Task: estimate the HSE06 result for F₂Mg (I4₁/amd).
Answer: calculated Eg^dir 9.70 eV, mass density 2.84 g/cm³ and ΔE vs. competing phases 27 meV/atom
Experiment gives F2Mg (P42/mnm) a band gap of 12.4 eV (reflectance) and a density of 3.2 g/cm³.

Task: estimate the r²SCAN result for Ca₂N₂Y (Pmmn).
Answer: mass density 3.29 g/cm³, ΔE vs. competing phases 45 meV/atom, E_coh per atom 4.85 eV per atom and electronic density of states at the Fermi level N(EF) 0.22 per eV per atom

Task: estimate the constrained RPA (on r2SCAN's bands without spin) result for Cu₂O₄Zn (Fd-3m) (bands: r2scan).
Answer: constrained-RPA on-site interaction U for the frontier d manifold 2.5 eV, Hund's exchange JH of the frontier d bands from constrained RPA 0.35 eV, U/W for the frontier d manifold in the constrained random-phase approximation 1.56 and ion-to-ion electron-transfer cost over the orbitals' spread due to hopping 2.10

Q: What does r²SCAN give for AcBeGa (P6₃/mmc)?
A: The mass density is 7.07 g/cm³, the ΔE vs. competing phases is 138 meV/atom, the E_coh per atom is 3.68 eV per atom and the electronic density of states at the Fermi level N(EF) is 0.82 per eV per atom.

Q: What does r²SCAN give for Ge₂Pt₃Sr (P6/mmm)?
A: The mass density is 12.11 g/cm³, the E_coh per atom is 5.14 eV per atom and the electronic density of states at the Fermi level N(EF) is 0.69 per eV per atom.

Task: estimate the r²SCAN result for B₂C₉Hf₂Nb₇ (Cmmm).
Answer: mass density 8.61 g/cm³, ΔE vs. competing phases 65 meV/atom, E_coh per atom 7.60 eV per atom and electronic density of states at the Fermi level N(EF) 0.24 per eV per atom

Task: estimate the HSE06 result for F₈GePb (R-3).
Answer: calculated Eg 4.71 eV

Task: estimate the r2SCAN+rVV10 result for Cu₃S₈Ta₂Tl₃ (C2).
Answer: mass density 6.19 g/cm³, ΔE vs. competing phases -7 meV/atom and E_coh per atom 4.55 eV per atom

Task: estimate the PBEsol, harmonic result for Hg₄LiMgTb (I-4m2).
Answer: PBEsol frequency of the lowest zone-center optical mode (imaginary given as negative) 35 cm^-1, GGA-PBEsol frequency of the top Gamma-point phonon excluding the LO shift 413 cm^-1, min ωph(q) over cell-doubling q (PBEsol, < 0 if imaginary) 29 cm^-1, GGA-PBEsol frequency of the leading phonon instability (negative, 0 if absent) 0 cm^-1, maximum phonon frequency (PBEsol) 413 cm^-1 and PBEsol mean phonon frequency ⟨ω⟩ 123 cm^-1

Task: estimate the r2SCAN+U result for Cl₄Fe₂MgTe (C2).
Answer: mass density 3.57 g/cm³ and ΔE vs. competing phases 62 meV/atom

Task: estimate the r2SCAN+U+rVV10 result for BrFeKLaO₃ (P4/nmm).
Answer: net spin moment 0.00 Bohr magnetons per atom

Task: estimate the r²SCAN result for Ba₂GaO₅Y (Imma).
Answer: mean atomic volume 16.6 Å³/atom

Task: estimate the r²SCAN result for CaMnH3 (Pm-3m).
Answer: heat of formation -0.32 eV per atom

Task: estimate the r2SCAN+U+rVV10 result for CrI₆MnTl (P-31c).
Answer: mass density 5.62 g/cm³

Task: estimate the r2SCAN+U result for LuYO3 (R-3).
Answer: heat of formation -3.91 eV per atom

Q: What does HSE06 give for Br₄MgPt (P-42c)?
A: The net spin moment is 0.00 Bohr magnetons per atom.

Task: estimate the r²SCAN result for MgNi₂Sb₂Ti (I-42d).
Answer: net spin moment 0.00 Bohr magnetons per atom

Task: estimate the r²SCAN result for As₂OsZr₆ (P-62m).
Answer: heat of formation -0.80 eV per atom

Task: estimate the HSEsol result for Ba₂BrN (R-3m).
Answer: calculated Eg 1.80 eV

Q: What does r²SCAN give for CaCeGa₄ (P6/mmm)?
A: The calculated Eg is 0.00 eV.

Task: estimate the r2SCAN+rVV10 result for Br₂Cl₂Co (P-3m1) (remark: the magnetic order is undecided).
Answer: largest site-resolved magnetic moment 2.59 Bohr magnetons, magnetic polarization J 0.28 T and energetic preference for ferromagnetism over the lowest-lying alternative ordering 0.0 meV per magnetic atom

Q: What does r2SCAN+U give for NaMn4O8 (C2/m) (element: Na)?
A: The energy above hull (E_hull) of the Na-free host framework is 52 meV/atom.

Task: estimate the PBE result for LaPd₃S₄ (Pm-3n).
Answer: heat of formation -0.98 eV per atom

Task: estimate the r²SCAN result for B₆EuTaW (Imm2).
Answer: heat of formation -0.50 eV per atom